Cr1 Hf7 O16 Sr1 (No. 1) by PBE0 (remark: the magnetic order is undecided) → largest site-resolved magnetic moment 3.05 μ_B, μ_0M_s 0.15 T, FM stabilisation energy against the most favourable competing order 0.0 meV per magnetic atom
Ca23 O32 Pd1 Sn4 (No. 65) by r²SCANh (remark: the magnetic order is undecided) → largest site-resolved magnetic moment 1.32 μ_B, μ_0M_s 0.03 T
Nd2MnGaO6 (P21/c) by HSE06 (remark: 4f moments left out; the magnetic order is undecided) → largest site-resolved magnetic moment 3.30 μ_B, μ_0M_s 0.39 T, FM stabilisation energy against the most favourable competing order -1 meV per magnetic atom [experiment: Nd2MnGaO6 (alloy, Pnma): ordered moment = 2.8 μB (for Mn, 5 K, neutron powder diffraction), saturation moment per atom = 0.608 μB (5 K, magnetometry in a 5 T field)]
Ag1 Lu12 O48 Y11 (No. 8) by r2SCAN (remark: the magnetic order is undecided) → largest site-resolved magnetic moment 0.58 μ_B, μ_0M_s 0.03 T, FM stabilisation energy against the most favourable competing order 0.0 meV per magnetic atom
PuFeSi2 (P21/m) by r2SCAN → largest site-resolved magnetic moment 4.65 μ_B, μ_0M_s 0.00 T, magnitude of the spin polarization at the Fermi level 0.00 %, FM stabilisation energy against the most favourable competing order -63 meV per magnetic atom
La5Bi2Sb2 (Cmce) by r²SCAN+rVV10 (remark: the magnetic order is undecided) → largest site-resolved magnetic moment 0.27 μ_B, μ_0M_s 0.08 T, magnitude of the spin polarization at the Fermi level 2 %, FM stabilisation energy against the most favourable competing order 1 meV per magnetic atom
Ba5 Bi3 O1 (No. 140) by r²SCAN+rVV10 → largest site-resolved magnetic moment 0.22 μ_B, μ_0M_s 0.00 T, FM stabilisation energy against the most favourable competing order -7 meV per magnetic atom
As8 O32 Sr3 V1 Zr4 (No. 5) by r²SCANh (remark: the magnetic order is undecided) → largest site-resolved magnetic moment 2.36 μ_B, μ_0M_s 0.05 T
CaNiSi2O6 (C2/c) by r²SCAN+U+rVV10 → largest site-resolved magnetic moment 1.73 μ_B, μ_0M_s 0.00 T, FM stabilisation energy against the most favourable competing order -2 meV per magnetic atom
spinel Ni2GeO4 by r²SCAN+U+rVV10 → largest site-resolved magnetic moment 1.70 μ_B, μ_0M_s 0.00 T, FM stabilisation energy against the most favourable competing order -3 meV per magnetic atom [experiment: ordered moment = 2.2 μB (cubic, for Ni, 4.2 K)]
Co1 Pb3 Sn12 Te16 (No. 160) by r²SCAN+rVV10 → largest site-resolved magnetic moment 2.37 μ_B, μ_0M_s 0.00 T, magnitude of the spin polarization at the Fermi level 0.00 %, FM stabilisation energy against the most favourable competing order -9 meV per magnetic atom
ZrNbTe4 (C2/m) by r2SCAN (remark: the magnetic order is undecided) → largest site-resolved magnetic moment 0.26 μ_B, μ_0M_s 0.00 T, magnitude of the spin polarization at the Fermi level 0.00 %, FM stabilisation energy against the most favourable competing order -1 meV per magnetic atom
pyrochlore Mn2In2O7 by r2SCAN → largest site-resolved magnetic moment 2.55 μ_B, μ_0M_s 0.61 T, FM stabilisation energy against the most favourable competing order 9 meV per magnetic atom
Ba5 Bi3 (No. 193) by r2SCAN (remark: the magnetic order is undecided) → largest site-resolved magnetic moment 0.06 μ_B, μ_0M_s 0.03 T
Ga4 Ti3 (No. 10) by r2SCAN (remark: the magnetic order is undecided) → largest site-resolved magnetic moment 0.26 μ_B, μ_0M_s 0.00 T, magnitude of the spin polarization at the Fermi level 0.00 %, FM stabilisation energy against the most favourable competing order 0.0 meV per magnetic atom
η-Nb3Fe3N (Fd-3m) by r2SCAN → largest site-resolved magnetic moment 2.74 μ_B, μ_0M_s 0.87 T, magnitude of the spin polarization at the Fermi level 89 %, FM stabilisation energy against the most favourable competing order 87 meV per magnetic atom
Y3VO6 (Cmc21) by r²SCAN+U (remark: the magnetic order is undecided) → largest site-resolved magnetic moment 1.45 μ_B, μ_0M_s 0.17 T, FM stabilisation energy against the most favourable competing order 0.0 meV per magnetic atom
Cr3AlB4 (Pmmm) by r2SCAN (remark: the magnetic order is undecided) → largest site-resolved magnetic moment 1.53 μ_B, μ_0M_s 0.00 T, magnitude of the spin polarization at the Fermi level 0.00 %, FM stabilisation energy against the most favourable competing order -1 meV per magnetic atom
Mn3 N1 (No. 182) by optB86b-vdW → largest site-resolved magnetic moment 1.63 μ_B, μ_0M_s 0.00 T, magnitude of the spin polarization at the Fermi level 0.00 %, FM stabilisation energy against the most favourable competing order -65 meV per magnetic atom
PrMn2Ge2 (I4/mmm) by r2SCAN (remark: 4f moments left out) → largest site-resolved magnetic moment 3.67 μ_B, μ_0M_s 0.00 T, magnitude of the spin polarization at the Fermi level 0.00 %, FM stabilisation energy against the most favourable competing order -81 meV per magnetic atom [experiment: ordered moment = 3.23 μB (for Mn, 10 K, neutron diffraction), saturation moment per atom = 0.78 μB (ThCr2Si2 type, powder, 4.2 K, at 20 kOe, Faraday method)]
GaCrSbO6 (P42nm) by r²SCAN+U (remark: the magnetic order is undecided) → largest site-resolved magnetic moment 1.75 μ_B, μ_0M_s 0.00 T, FM stabilisation energy against the most favourable competing order 0.0 meV per magnetic atom
Mo1 O2 Sc1 (No. 15) by r²SCAN+U+rVV10 → largest site-resolved magnetic moment 2.10 μ_B, μ_0M_s 0.00 T, FM stabilisation energy against the most favourable competing order -576 meV per magnetic atom
Mo1 P1 Ru1 (No. 62) by r²SCAN+rVV10 → largest site-resolved magnetic moment 0.48 μ_B, μ_0M_s 0.00 T, magnitude of the spin polarization at the Fermi level 0.00 %, FM stabilisation energy against the most favourable competing order -8 meV per magnetic atom
BaGaN (C2/m) by HSE06 → largest site-resolved magnetic moment 0.21 μ_B, μ_0M_s 0.00 T, FM stabilisation energy against the most favourable competing order -76 meV per magnetic atom
Cs15 I48 Rb1 Ta8 (No. 216) by r²SCAN+rVV10 → largest site-resolved magnetic moment 0.69 μ_B, μ_0M_s 0.03 T, FM stabilisation energy against the most favourable competing order 3 meV per magnetic atom
tetragonal V2O(PO4) by r2SCAN → largest site-resolved magnetic moment 1.91 μ_B, μ_0M_s 0.65 T, magnitude of the spin polarization at the Fermi level 100 %, FM stabilisation energy against the most favourable competing order 8 meV per magnetic atom [experiment: V2O(PO4) (C2/c): ordered moment = 1.4 μB (single crystal, for V, 4 K, single-crystal neutron diffraction); VP0.5O2.5 (alloy, C2/c): saturation moment per atom = 0.0775 μB (2 K, magnetisation)]
Ca6 H1 O8 Ru1 (No. 107) by r2SCAN → largest site-resolved magnetic moment 0.64 μ_B, μ_0M_s 0.00 T, FM stabilisation energy against the most favourable competing order -2.9 meV per magnetic atom
Al4 La12 Mn3 Se28 (No. 1) by r2SCAN (remark: the magnetic order is undecided) → largest site-resolved magnetic moment 4.30 μ_B, μ_0M_s 0.03 T, FM stabilisation energy against the most favourable competing order -12 meV per magnetic atom
Ca1 Cr1 Nb1 O6 Sr1 (No. 7) by r²SCAN+U → largest site-resolved magnetic moment 2.38 μ_B, μ_0M_s 0.00 T, FM stabilisation energy against the most favourable competing order -17 meV per magnetic atom
La7PtNb24O72 (P1) by r2SCAN (remark: the magnetic order is undecided) → largest site-resolved magnetic moment 0.38 μ_B, μ_0M_s 0.01 T
Cu1 Ni1 Se2 (No. 156) by r2SCAN (remark: the magnetic order is undecided) → largest site-resolved magnetic moment 1.05 μ_B, μ_0M_s 0.00 T, magnitude of the spin polarization at the Fermi level 0.00 %, FM stabilisation energy against the most favourable competing order -5 meV per magnetic atom
TmFe2Al (P63/mmc) by r2SCAN (remark: 4f moments left out) → largest site-resolved magnetic moment 2.42 μ_B, μ_0M_s 0.00 T, magnitude of the spin polarization at the Fermi level 0.00 %, FM stabilisation energy against the most favourable competing order -19 meV per magnetic atom